Calculated properties

At the revPBE level, Pb5Ge3O11 (lead germanate) [P3, trigonal] shows an isotropic shear modulus of 16.5 GPa, an isotropic Young's modulus of 40.2 GPa, an isotropic Poisson's ratio of 0.221, an elastic constant C11 of 51.6 GPa, an elastic constant C12 of 18.5 GPa and an elastic constant C13 of 7.4 GPa. Experimentally, it has a shear modulus of 23.82 GPa (trigonal, single crystal, 298 K, Hill average of single-crystal constants, adiabatic, ultrasonic pulse), a Poisson's ratio of 0.249 (trigonal, single crystal, 298 K, Hill average of single-crystal constants, adiabatic, ultrasonic pulse), a C11 of 68 GPa (298 K, ultrasonic), a C12 of 25.7 GPa (298 K, ultrasonic) and a C13 of 17.9 GPa (298 K, ultrasonic pulse superposition). According to vdW-DF-cx, CsBiGeS4 [P2_1/c, monoclinic] has a calculated band gap of 1.74 eV. In the lab, CsBiGeS4 (monoclinic) shows a band gap of 2.28 eV.